DFT results

1. MnAg2MgO4 (P2/m), -1.5% equibiaxial strain in (001): DFT (r2SCAN) volume per atom 11.5 A^3/atom
2. GaCo6Fe5 (Cmmm): DFT (PBEsol) volume per atom 11.1 A^3/atom
3. AlIrTiMg (F-43m): DFT-LDA volume per atom 14.5 A^3/atom
4. TaPd2 (Immm): DFT (r2SCAN) volume per atom 15.5 A^3/atom [measured: volume = 15.36 Å³/atom (diffraction)]
5. Cu6CoPt (P4/mmm): PET-OMat-S (machine-learned potential) volume per atom 12.2 A^3/atom
6. ScYSe (P4/nmm): DFT (r2SCAN) volume per atom 21.9 A^3/atom
7. Ni2Pt2W (C2/m): DFT (PBEsol) volume per atom 13.2 A^3/atom
8. Zn2LiSbSe4 (I-42m): DFT (r2SCAN) volume per atom 25.7 A^3/atom
9. Ga2NiCo3 (P-3m1): DFT (PBEsol) volume per atom 11.1 A^3/atom
10. Cu3Y3CdMg2 (Amm2): DFT (r2SCAN) volume per atom 21.0 A^3/atom
11. TiPtTe4 (P-3m1): r2SCAN+D3(BJ) volume per atom 26.5 A^3/atom
12. RbCs2AsF6 (Fm-3m): vdW-DF3-opt1 volume per atom 20.5 A^3/atom
13. ZnPt2Fe (P4/mmm): DFT (PBEsol) volume per atom 13.7 A^3/atom
14. Pr2Zr2O5S2 (I4/mmm), +3% biaxial strain in the (001) plane: DFT (PBEsol) volume per atom 17.6 A^3/atom
15. SnMgAg2STe3 (Cc): PET-OMAD-S (machine-learned potential) volume per atom 29.9 A^3/atom
16. ScSiTe3 (P-31m): DFT-LDA volume per atom 28.5 A^3/atom